Crystal & Space group & Case & Theory & Remark & Result & lab value \\
\hline
RuB & P-6m2 & - & r²SCAN+rVV10 & - & calculated bandgap energy 0.0 eV & - \\
NbW3VC5 & P3m1 & - & HISS & - & calculated bandgap energy 0.0 eV & - \\
cadmium gallate spinel & - & - & r²SCAN+D3(BJ) & - & calculated lowest direct band-gap energy E_dir 2.506 eV & band gap 3.5 eV (powder, diffuse reflectance) \\
GaAl4As5 & Imm2 & - & GFN1-xTB (tight binding) & - & lowest zone-center optical phonon frequency (negative if imaginary) 53.45 cm-1 & - \\
Co2LaGe2 & I4/mmm, #139 & - & HSE06 & - & DOS within ~0.2 eV of E_F 0.264 states/eV per atom & - \\
ZnMg5Te3Se3 & R3, #146 & - & OFR2 & - & average volume per atom 28 A^3/atom & - \\
PdRb2AsP & P2_1/m, #11 & biaxially strained by -1.2% in the (001) plane & PET-MAD-S 1.6 (machine-learned potential) & - & strain energy 0.800 meV per atom; avg. in-plane stress (+ = tension) -0.335 GPa & - \\
PdAgZn2 & Fm-3m & - & r²SCAN & - & cell parameter a 6.168 Å; mass density 9.769 g/cm3; mean NN distance 2.671 Å & - \\
GaCoRuTi & F-43m, #216 & - & LDA & - & DOS within ~0.2 eV of E_F 0.137 states/eV per atom & - \\
Li2InGaO4 & I-4 & at 12 GPa & HSE06+BSE & - & n_BSE(589 nm) 1.961 & - \\
Sr3ZrAl2O9 & P-3m1 & - & optB88-vdW & - & calculated bandgap energy 0.0 eV & - \\
ZnMgSe2 & P-4m2, #115 & at p = 2 GPa & HSE06+BSE & - & n_BSE(589 nm) 2.635 & - \\
TiYGe & P4/nmm, #129 & - & HISS & - & average volume per atom 21 A^3/atom & volume 20.85 Å³/atom (diffraction) \\
Ga2AlLa3Ba3Si3 & C2, #5 & - & PET-OMat-S (machine-learned potential) & without LO-TO splitting & ω_max(Γ) 312 cm-1 & - \\
Pb3BaO4 & I4mm, #107 & constrained to the SrPb3O4 lattice & GGA-PBEsol & doubtful: it relaxed to a cell whose proportions differ from the given one's by over 8%; without LO-TO splitting & ω_max(Γ) 458 cm-1 & - \\
Ac2PH2Br & P-3m1, #164 & - & r²SCAN & - & average electronic part of the relative permittivity 6.500; long-wavelength refractive index n_∞ averaged over polarisation directions 2.550 & - \\
ZnAgYCa & F-43m, #216 & - & GGA-PBEsol & - & B_0 56 GPa & - \\
SnTiSe4 & P222_1, #17 & - & GGA-PBEsol & - & average volume per atom 28 A^3/atom & - \\
Mg2Ni3W & P4/mmm, #123 & - & r²SCAN+rVV10 & - & DOS within ~0.4 eV of E_F 0.534 states/eV per atom & - \\
VTa2NbC4 & Pmmm & - & LDA & doubtful: it includes the strain energy of another functional's geometry & E_f -0.6 eV per atom & - \\
RhCs2F5 & P4/mmm, #123 & - & HSE06 & - & average volume per atom 23 A^3/atom & - \\
GaMoTa & I4mm, #107 & - & HSE06 & - & Θ_D (elastic) 400.1 K & - \\
Ti2PbSrO6 & Pmm2, #25 & - & GGA-PBEsol & doubtful: two programs disagree under PBEsol & static relative permittivity 147 & Ti2PbSrO6 (alloy, P4mm): static permittivity 813 (298 K, dielectric measurement at 100 Hz) \\
SnGe2Si6C & Cm, #8 & - & GGA-PBEsol & - & calculated bandgap energy 0.2 eV & - \\
Ga2Cu2ScY & P-3m1, #164 & - & HSE06 & without LO-TO splitting & ω_max(Γ) 237 cm-1 & - \\
TaNi5 & P-62m & -3% uniaxial strain along [0001] & r²SCAN & - & lowest zone-center optical phonon frequency (negative if imaginary) 148.4 cm-1 & - \\
ZnLiAsO4 & I-4, #82 & - & AM05 & - & E_f -1.5 eV per atom & - \\
Rh2RuTi3 & P4/mmm, #123 & - & GGA-PBEsol & without LO-TO splitting & ω_max(Γ) 276 cm-1 & - \\
Pd3Ti2 & C2/m, #12 & - & GGA-PBEsol & - & DOS within ~0.2 eV of E_F 1.037 states/eV per atom & - \\
CdZn3P8 & P1, #1 & - & GGA-PBEsol & - & average volume per atom 20 A^3/atom & - \\
Al3AgLa3Ge2 & P-62m, #189 & - & GGA-PBEsol & - & calculated bandgap energy 0.0 eV & - \\
Cu3C & R-3c, #167 & - & MACE-MPA-0 (machine-learned potential) & - & average volume per atom 11 A^3/atom & - \\